First-principles data

monoclinic silica in No. 15, +0.8% uniaxial strain along [001] by HSE06@PBE → theoretical VBM–CBM gap 7.46 eV; vs observed: unstrained SiO2 (hexagonal, P3121): band gap = 8.9 eV (direct)
trigonal W<sub>2</sub>SSe<sub>3</sub> in No. 156 by PBE → theoretical VBM–CBM gap 0.91 eV
HfZr3O8 in I4/mmm by HSE06 → theoretical VBM–CBM gap 5.01 eV
diopside (calcium magnesium metasilicate), +1.5% uniaxial strain along [010], other dimensions held by PBE0@PBE → theoretical VBM–CBM gap 7.43 eV
orthorhombic PtPdSi<sub>2</sub> in No. 31 by SCAN → theoretical VBM–CBM gap 0.00 eV
trigonal PbSiGe<sub>2</sub> in No. 156, -1% biaxial strain in the (11-20) plane by r²SCAN+D3(BJ) → theoretical VBM–CBM gap 0.00 eV
trigonal Pb<sub>2</sub>SeTe in No. 156 by r²SCANh → theoretical VBM–CBM gap 1.77 eV; vs observed: PbSe0.5Te0.5 (alloy, Fm-3m): band gap = 0.3 eV (300 K, optical gap)
KCa4AsO3 in P-6m2, -3% biaxial strain in the (10-10) plane by HSE06@PBE → theoretical VBM–CBM gap 2.05 eV
MnNiP2S6 in C2 by HSE03 → theoretical VBM–CBM gap 1.96 eV
GeSi5 in Pmma by PBEsol → theoretical VBM–CBM gap 0.48 eV
cubic Ba2BiTaO6 in Fm-3m by HSE06@PBE → theoretical VBM–CBM gap 3.86 eV; vs observed: Ba2BiTaO6 (R-3): band gap = 3.2 eV (film, 40 nm, optical absorption)
Si7Ge4Sn3 in Cm, +1.2% biaxial strain in the (010) plane by optB88-vdW → theoretical VBM–CBM gap 0.20 eV
tetragonal WReO<sub>6</sub> in No. 123, at 4 GPa by PBE → theoretical VBM–CBM gap 0.00 eV
tetragonal Ca<sub>6</sub>CAs<sub>2</sub>Te in No. 123 by MS2 (remark: doubtful: so small a gap may close between the k-points) → theoretical VBM–CBM gap 0.04 eV
monoclinic InGaN<sub>2</sub> in No. 8, -0.8% uniaxial strain along [100] by PBE+D3(BJ) → theoretical VBM–CBM gap 0.39 eV; vs observed: In0.5Ga0.5N (alloy, wurtzite, P63mc): band gap = 1.75 eV (film, 295 K, optical absorption)
triclinic YInGeSiO<sub>7</sub> in No. 1, +1% biaxial strain in the (001) plane by HSE06@PBE → theoretical VBM–CBM gap 4.75 eV
hexagonal boron nitride in No. 194, started as NiAs type by GW (G0W0@PBE) → theoretical VBM–CBM gap 1.97 eV; vs observed: BN (h-BN, P63/mmc): band gap = 6.1 eV
diamond cubic tin by PBE+SOC → theoretical VBM–CBM gap 0.00 eV; vs observed: band gap = 0.0 eV (α, 300 K)
rhombohedral Hf<sub>3</sub>Ti<sub>4</sub>N<sub>7</sub> in No. 166, at 4 GPa by PBE → theoretical VBM–CBM gap 0.00 eV
rhombohedral In<sub>2</sub>Ga<sub>2</sub>Sb<sub>3</sub>P in No. 160, +3% uniaxial strain along [11-20] by PBE → theoretical VBM–CBM gap 0.00 eV
trigonal W<sub>3</sub>ZrN<sub>4</sub> in No. 156 by PBEsol → theoretical VBM–CBM gap 0.00 eV
trigonal NbWMo<sub>2</sub>S<sub>8</sub> in No. 156, +1.5% uniaxial strain along [1-100], other dimensions held by PBE+D3(BJ) → theoretical VBM–CBM gap 0.00 eV
CaAl2Ge2 in P-3m1 by r²SCAN → theoretical VBM–CBM gap 0.00 eV
rhombohedral indium monotelluride in No. 160, +2.4% biaxial strain in the (0001) plane by HSE06@PBE (remark: doubtful: the step to a band edge, which was taken from another method's bands, may not hold here) → theoretical VBM–CBM gap 0.00 eV; vs observed: unstrained InTe (I4/mcm): band gap = 0.22 eV (polycrystal, optical absorption)
orthorhombic HfZr<sub>2</sub>TiN<sub>4</sub> in No. 25, -0.75% uniaxial strain along [100] by PW91 → theoretical VBM–CBM gap 0.00 eV
BeSiCS, nanosheet by r²SCAN → theoretical VBM–CBM gap 0.69 eV
hexagonal KZnCO<sub>3</sub>F in No. 187 by HSE06@PBE → theoretical VBM–CBM gap 3.16 eV
monoclinic Pb<sub>2</sub>Sn<sub>8</sub>Se<sub>5</sub>Te<sub>5</sub> in No. 8 by HSE06 → theoretical VBM–CBM gap 0.34 eV
InAl3O6 in Cm, +1% biaxial strain in the (001) plane by PW91 → theoretical VBM–CBM gap 3.04 eV
tetragonal Pd<sub>3</sub>Ni<sub>3</sub>Mn<sub>2</sub>N<sub>2</sub> in No. 99, +1.6% uniaxial strain along [001], other dimensions held by PBE → theoretical VBM–CBM gap 0.00 eV
rhombohedral CuZnSn<sub>2</sub>O<sub>6</sub> in No. 146, at 16 GPa by HSE06 → theoretical VBM–CBM gap 0.00 eV
titanium nitride iodide, nanosheet, +4% uniaxial strain along a shortest lattice vector, other dimensions held by PBEsol → theoretical VBM–CBM gap 0.00 eV